Compound  Space group  Case  Theory  Remark  Top optical phonon [cm⁻¹]  measured
Ba<sub>3</sub>CaSe<sub>4</sub>  P4/mmm, tetragonal  -4.5% uniaxial strain along [110]  r2SCAN meta-GGA  without LO-TO splitting  186  -
ZnHg<sub>3</sub>Se<sub>4</sub>  R3m, rhombohedral  -  MACE-MPA-0 (machine-learned potential)  without LO-TO splitting  196  -
VPtGe  P2<sub>1</sub>/m, monoclinic  -  HSE06 hybrid DFT  without LO-TO splitting  337  -
TiPt<sub>6</sub>Pd  P4/mmm, tetragonal  -  r2SCAN meta-GGA  without LO-TO splitting  197  -
InAlTe2  I4/mcm  -  DFT (PBEsol)  without LO-TO splitting  329  -
Ga3Al3Sb4As2  P3m1  -  r2SCAN meta-GGA  without LO-TO splitting  340  -
NaLiH4O2BrI  Pm  -  r²SCAN+D3(BJ)  without LO-TO splitting  3564  -
MgSiO3  Ibam  -  DFT (PBEsol)  without LO-TO splitting  1092  MgSiO3 (R-3): highest zone-centre phonon = 802 cm⁻¹ (powder, 293 K, Raman spectroscopy)
SrLaGe4  I-4m2  -  DFT (PBEsol)  without LO-TO splitting  254  -
Hf2TiS5Se  Cm  +3% uniaxial strain along [100]  HSE06+D3(BJ)  without LO-TO splitting  357  -
Rb<sub>2</sub>KAu<sub>3</sub>Bi<sub>2</sub>  R-3m, rhombohedral  -  MACE-MPA-0 (machine-learned potential)  without LO-TO splitting  153  -
Ba<sub>2</sub>Ca<sub>3</sub>Ge  R-3m, rhombohedral  -  r2SCAN meta-GGA  without LO-TO splitting  216  -